| Formula | Symmetry | Case | Functional | Remark | Result | measured |
|---|---|---|---|---|---|---|
| Sc6Ru3Ir2 | Immm | - | DFT (LDA) | doubtful: it includes the strain energy of another functional's geometry | ΔHf -0.66 eV/atom | - |
| BaTlO3 | Pm-3m | - | MACE-MPA-0 (machine-learned potential) | - | GH 33.53 GPa; E_VRH 87.72 GPa; second-order elastic constant C11 131.9 GPa; second-order elastic constant C12 48.22 GPa; second-order elastic constant C44 28.89 GPa; polycrystalline Poisson's ratio ν (Hill average) 0.308 | - |
| VMnCoNi | Pmmm | - | DFT-PBEsol | doubtful | Debye temperature from elastic constants 569.6 K | - |
| GaAl3P2As2 | Amm2 | -1.6% biaxial strain in the (010) plane | DFT-HSE06 | - | average volume per atom 21.2 A^3/atom | - |
| AgTlMnTe2 | F222 | at 2 GPa | PBEsol+DMFT | - | long-time d-shell moment in the paramagnet (maximum over sites) 4.759 μB; maximum short-time (τ = 0) d-shell moment 4.786 μB | - |
| D03 Fe3Si | - | spins alternating (110) planes | PBEsol+SOC | - | average DOS within approximately ±0.4 eV of the Fermi level 1.170 states/eV per atom; max. atomic spin moment ms 2.601 μB; largest single-atom μ_orb (magnitude) 0.050 μB; ΔE relative to the FM-initialized calculation 99.99 meV per Fe atom | Fe3Si (DO3 ordered, Fm-3m): ordered moment = 1.35 μB (for Fe, polarized neutron diffraction) |
| Zn3Al2S5Se | R3 | - | PET-OMat-S (machine-learned potential) | - | lowest zone-centre optic mode frequency (negative when imaginary) 74.61 cm-1 | - |
| ordered Mg0.2Cd0.8S0.8Te0.2 | R3m | -1.2% uniaxial strain along [0001] | DFT-r2SCAN | - | theoretical lowest direct band-gap energy E_dir 0.503 eV | - |
| C7H8Te | P2_1 | on the lattice of C7H8Se | r²SCAN+D3(BJ) | - | hole effective mass (harmonic mean over directions) 2.049 m_0 | - |
| Pb2Zn3S2Se3 | Imm2 | - | DFT-HSE06 | - | electron effective mass m* 1.27 m_0 | - |
| Li2Cu2CrTe4 | C2/m | - | PBEsol+DMFT | - | long-time d-shell moment in the paramagnet (maximum over sites) 3.493 μB; maximum short-time (τ = 0) d-shell moment 3.691 μB | - |
| Ti5Pd2 | I4/mmm | - | EAM (force field) | doubtful: it relaxed to a cell whose proportions differ from the given one's by over 8% | lowest zone-centre optic mode frequency (negative when imaginary) 98.02 cm-1 | - |